Within mTASK, BaCdOS in P6$_3$mc, no. 186 (remark: doubtful) is found to have a m$_h$* (harmonic average over directions) of 2.799 m_0.
Within r²SCAN+rVV10, stannite Ag$_2$CoS$_4$Sn ((100) plane strained biaxially by +1.6%) is found to have a net magnetic moment μ of 0.00 μB/atom.
Within r²SCAN, Ba$_2$HfO$_6$Ta in P4/mmm, no. 123 is found to have a density of states within about 0.2 eV of the Fermi energy of 0.241 states/eV per atom.
Within HSE, ZrRh2 in Fd-3m is found to have a density of states within about 0.2 eV of the Fermi energy of 0.781 states/eV per atom.
Within r²SCAN, GaAl3As3Bi in Pmm2 is found to have a lowest Γ-point phonon frequency excluding acoustic modes (imaginary reported as negative) of 50.49 cm^-1, a lattice thermal conductivity at 300 K, averaged over x, y and z of 21.40 W/(m K) and an isotopically pure lattice thermal conductivity κ$_{pure}$ at 300 K, averaged over x, y and z of 21.57 W/(m K).
Within r²SCAN, Ge$_2$TaTi$_3$ in P$\bar{3}$m1, no. 164 is found to have a c-axis resistivity–mean free path product of 9.789 10⁻¹⁶ Ω m².
Au$_3$In$_2$Ti in P4/mmm, no. 123 was studied in r²SCAN, where its density of states within about 0.2 eV of the Fermi energy equals 0.373 states/eV per atom, its spin polarisation of the electronic states near the Fermi level equals 18.17 %, its highest spin moment of any atom equals 0.820 Bohr magnetons, its Drude plasma energy ħω_p averaged over directions equals 5.346 eV, its basal-plane Drude plasma energy ħω_p equals 5.710 eV and its ħω_p,c equals 4.532 eV.
CsLuO$_2$ in P6$_3$/mmc, no. 194 was studied in GGA-PBEsol, where its second-order elastic constant C$_{13}$ equals 36.68 GPa, its second-order elastic constant C$_{33}$ equals 170.3 GPa, its second-order elastic constant C$_{44}$ equals 26.60 GPa, its Hill-averaged Poisson ratio equals 0.276, its v$_L$ (polycrystal) equals 4.389 km s⁻¹ and its isotropic aggregate V$_S$ equals 2.442 km s⁻¹.
Within HISS, Al$_4$SSb$_4$Zn in R3m, no. 160 (+3.38% shear, axes [0001] and [1$\bar{1}$00]) is found to have a theoretical bandgap of 1.37 eV.
Within HSE, RbBrF6 in R-3m (on the lattice of KBrF6) is found to have a theoretical bandgap of 5.31 eV.
Within r²SCAN, MgHg2Zn2S5 in Imm2 is found to have a heat of formation of -0.80 eV per atom.
GeO$_4$Zn$_2$ in Cmmm, no. 65 was studied in HSE, where its crystallographic density D$_x$ equals 6.086 g/cm^3, its mean nearest-neighbor separation equals 1.885 angstrom, its unit-cell edge length a equals 5.468 angstrom, its unit cell dimension b equals 8.772 angstrom, its lattice parameter c equals 3.042 angstrom and its average distance from the Ge site to its 6 nearest neighbors equals 1.934 angstrom. Experimentally, GeO4Zn2 (hexagonal, R-3) has a density of 4.82 g/cm³.
Within GGA-PBEsol, MgGa2Se4 in I-42m is found to have a second-order elastic constant C$_{33}$ of 46.86 GPa, a second-order elastic constant C$_{44}$ of 20.00 GPa, a Hill-averaged Poisson ratio of 0.297, a v$_L$ (polycrystal) of 3.710 km s⁻¹, an isotropic aggregate V$_S$ of 1.993 km s⁻¹ and a Debye temperature (elastic) of 227.6 K.
Ga$_2$InN$_3$ in Imm2, no. 44 (at a pressure of 5 GPa) was studied in SCAN0, where its theoretical bandgap equals 2.91 eV.
Within PBEsol+U, ZnAl2Se4 in P-42m (-0.75% uniaxial strain along [110]) is found to have a V/N of 23.3 Å^3/atom. In experiments on unstrained ZnAl2Se4 (I-4), the volume is 23.58 Å³/atom (diffraction).
As$_3$Cd$_2$KMg$_2$ in R$\bar{3}$m, no. 166 was studied in HISS, where its theoretical bandgap equals 1.18 eV.
Within LDA, PtZn2In in I-4m2 (on the lattice of PtAu2In) is found to have a density of states within about 0.2 eV of the Fermi energy of 0.308 states/eV per atom and an average band velocity magnitude at E$_F$ of 7.950 10⁵ m/s.
Lu$_2$O$_6$ScSn$_3$ in C2/m, no. 12 was studied in MACE-MPA-0 (machine-learned potential), where its heat of formation equals -2.62 eV per atom.
Within r²SCAN, Cs$_3$Li$_3$P$_2$ in R$\bar{3}$m, no. 166 is found to have a unit-cell edge length a of 6.431 angstrom, a lattice parameter c of 21.57 angstrom, a crystallographic density D$_x$ of 3.104 g/cm^3 and a mean nearest-neighbor separation of 2.883 angstrom.
Within PET-MAD-S 1.6 (machine-learned potential), GeNb$_2$Si$_7$W$_2$ in P4mm, no. 99 is found to have a Hill-averaged shear modulus G$_H$ of 159.6 GPa, an aggregate Young's modulus Y (VRH) of 367.5 GPa, a second-order elastic constant C$_{11}$ of 319.1 GPa, a second-order elastic constant C$_{12}$ of 95.13 GPa, a second-order elastic constant C$_{13}$ of 81.82 GPa and a second-order elastic constant C$_{33}$ of 434.1 GPa.
Within LDA, CrPd$_4$ in I4/m, no. 87 (remark: not the ground state) is found to have a density of states within about 0.2 eV of the Fermi energy of 1.403 states/eV per atom, a spin polarisation of the electronic states near the Fermi level of 56.18 % and a highest spin moment of any atom of 2.757 Bohr magnetons.
Within GGA-PBEsol, Al$_3$Ni$_2$Ru in P4/mmm, no. 123 is found to have a density of states within about 0.2 eV of the Fermi energy of 0.383 states/eV per atom, a Hill-averaged shear modulus G$_H$ of 102.0 GPa, an aggregate Young's modulus Y (VRH) of 258.3 GPa, a second-order elastic constant C$_{11}$ of 275.1 GPa, a second-order elastic constant C$_{12}$ of 144.6 GPa and a second-order elastic constant C$_{13}$ of 124.3 GPa.
Within GGA-PBEsol, KNa3H2O2Cl2 in Pm is found to have an electron effective mass of 0.43 m_0.
Within HSE, Cu$_2$Te in P6$_3$/mmc, no. 194 is found to have a theoretical minimum direct band gap of 0.308 eV.
InNSc$_2$Zn in P4/mmm, no. 123 was studied in LDA, where its density of states within about 0.2 eV of the Fermi energy equals 0.361 states/eV per atom.
Within r²SCAN+D3(BJ)-ATM+SOC, Al$_4$In$_2$P$_3$Sb$_3$ in P3m1, no. 156 (remark: doubtful: it includes the strain energy of another functional's geometry) is found to have a heat of formation of -0.33 eV per atom.
AgPt2Zn in I-4m2 (on the lattice of RhPt2Zn) was studied in TM, where its density of states within about 0.2 eV of the Fermi energy equals 0.539 states/eV per atom and its average band velocity magnitude at E$_F$ equals 4.829 10⁵ m/s.
Cd$_4$GeO$_8$Si in F$\bar{4}$3m, no. 216 was studied in LDA, where its m$_h$* (harmonic average over directions) equals 1.185 m_0.
Al$_2$AsGaInSb$_3$ in Pm, no. 6 was studied in r²SCAN+D3(BJ), where its electron effective mass equals 0.15 m_0.
Au$_2$Mo in C2/c, no. 15 was studied in GGA-PBEsol, where its heat of formation equals 0.28 eV per atom.
Within HISS, As$_4$Ga$_3$In in Pmm2, no. 25 ((010)-plane biaxial strain: +1%, cell clamped out of plane) is found to have a theoretical minimum direct band gap of 1.281 eV, a total energy per atom referenced to zero strain of 2.676 meV per atom and a mean in-plane normal stress in the tension-positive convention of 1.768 GPa. Experimentally, In0.25Ga0.75As (alloy, F-43m) has a band gap of 1.18 eV (film, strained on GaAs, optical measurement).
monoclinic Ga$_2$O$_3$ was studied in GGA-PBEsol, where its lowest Γ-point phonon frequency excluding acoustic modes (imaginary reported as negative) equals 105.7 cm^-1, its lattice thermal conductivity at 300 K, averaged over x, y and z equals 16.33 W/(m K) and its isotopically pure lattice thermal conductivity κ$_{pure}$ at 300 K, averaged over x, y and z equals 16.49 W/(m K). In the lab, it shows a thermal conductivity of 21 W/(m K) (β).